With HSE06, we obtain for BiCdS2Br (C2/m) a computed band-gap energy of 2.58 eV.

Calculations on BO6PSi (P1, triclinic) (start: r²SCAN) with G0W0@r2SCAN yield a minimum direct gap from r²SCAN-based G₀W₀ of 10.19 eV and a difference between the direct and fundamental band gaps (G0W0 from r2SCAN) of 0.13 eV.

With rev-vdW-DF2, we obtain for CuGeO3 (Cc, monoclinic) a formation energy of -1.19 eV/atom.

With r2SCAN+rVV10, we obtain for AuF3 (I4/mcm, tetragonal) a density of 5.83 g/cc, an energy above the convex hull of competing phases of 134 meV atom⁻¹, an atomization energy per atom of 2.64 eV/atom and a total density of states (TDOS) at E_F of 0.14 per eV per atom. When AuF3 (P6122) is measured, the density is 6.75 g/cm³ (293 K).

Calculations on CsPb3Pd3Tl2 (P3m1, trigonal) with r2SCAN yield a density of 9.08 g/cc, an atomization energy per atom of 3.08 eV/atom and a total density of states (TDOS) at E_F of 0.745 per eV per atom.

With PBEsol, we obtain for CaEu2H6 (P-62m, hexagonal) a Hubbard-I promotion energy of an f electron into empty conduction states of 1.2 eV.

Calculations on Li2ZrSiO5 (P4/nmm) with r2SCAN yield a density of 3.60 g/cc, an energy above the convex hull of competing phases of 57 meV atom⁻¹ and an atomization energy per atom of 6.09 eV/atom.

Calculations on Be2PtS3 (P-4m2, tetragonal) with r2SCAN yield an atomic volume of 15.8 Å^3/atom.

Calculations on B5GaV2W (P-6m2, hexagonal) with PBE yield a net magnetic moment μ of 0.00 μ_B/atom.

With r2SCAN, we obtain for NdAsO4 (I41/a) a formation energy of -2.57 eV/atom.

Calculations on Cl8H4N2S6 (C2, monoclinic) with r2SCAN+D4 yield an atomic volume of 21.9 Å^3/atom.

With r2SCAN+U, we obtain for F11Fe6O (Amm2, orthorhombic) a formation energy of -2.45 eV/atom.

With r2SCAN, we obtain for CrN (P-6m2, hexagonal) a maximum atomic magnetic moment μ_max of 1.79 μ_B, a saturation magnetic polarisation J_s of 0.00 T, an absolute value of the spin polarization at E_F of 0.0 % and an energy by which FM order is favored over the best competing order of -77.6 meV per magnetic atom. As measured, CrN (phase not stated) has an ordered moment of 2.4 μB (for Cr, 77 K).

With r2SCAN+U+rVV10 fit to orders, we obtain for Cl3OW (C2, monoclinic) (transition: Néel) a Curie-Weiss temperature from energy mapping of -6 K.

Calculations on FeGeSb2Ti4 (I4/mcm, tetragonal) (nonmagnetic calculation) with r2SCAN yield a formation energy of -0.41 eV/atom.

Calculations on AsBiO4 (C2/c, monoclinic) with r2SCAN yield an atomic volume of 11.3 Å^3/atom. Experimentally, AsBiO4 (P21/c) has a volume of 13.35 Å³/atom (diffraction).